Calculated properties

According to r²SCAN, tetragonal O$_4$Rb$_3$Ta in I$\bar{4}$2m, no. 121 has a formation enthalpy of -2.36 eV atom⁻¹.
At the r2SCAN+rVV10 level, hexagonal Lu$_8$Te in P$\bar{6}$2m, no. 189 shows a formation enthalpy of -0.32 eV atom⁻¹.
At the GGA-PBEsol level, orthorhombic CsCuSe in Cmcm, no. 63 shows a formation enthalpy of -0.69 eV atom⁻¹.
At the r²SCAN level, orthorhombic boron oxide in Fdd2, no. 43 shows a formation enthalpy of -2.49 eV atom⁻¹. Measurements on B2O3 (P3121) find a formation enthalpy of -1270 kJ/mol (298 K, Kubaschewski thermochemical tables).
At the r²SCAN level, trigonal Al$_2$KLiSb$_2$ in P3m1, no. 156 shows a formation enthalpy of -0.44 eV atom⁻¹.
According to r²SCAN, HgF2 in P42/mnm has a formation enthalpy of -1.56 eV atom⁻¹. Measurements on HgF2 (Fm-3m) find a formation enthalpy of -400 kJ/mol (298 K).
According to r²SCAN, monoclinic Br$_2$Li$_3$N$_3$ in C2/m, no. 12 has a formation enthalpy of -0.90 eV atom⁻¹.
At the r²SCAN level, triclinic O$_{13}$P$_2$Si$_4$ in P$\bar{1}$, no. 2 shows a formation enthalpy of -2.69 eV atom⁻¹.
According to r2SCAN+rVV10, orthorhombic HgNa$_2$Se$_2$ in Ibam, no. 72 has a formation enthalpy of -0.84 eV atom⁻¹.
According to r²SCAN, RbNa4SnSb in R3m has a formation enthalpy of -0.30 eV atom⁻¹.
According to rev-vdW-DF2, brucite-type zinc hydroxide has a formation enthalpy of -1.19 eV atom⁻¹. In experiments on Zn(OH)2 (P212121), the formation enthalpy is -642 kJ/mol (298 K).
At the r²SCAN level, ScNi3CuH4 in Cm shows a formation enthalpy of -0.21 eV atom⁻¹.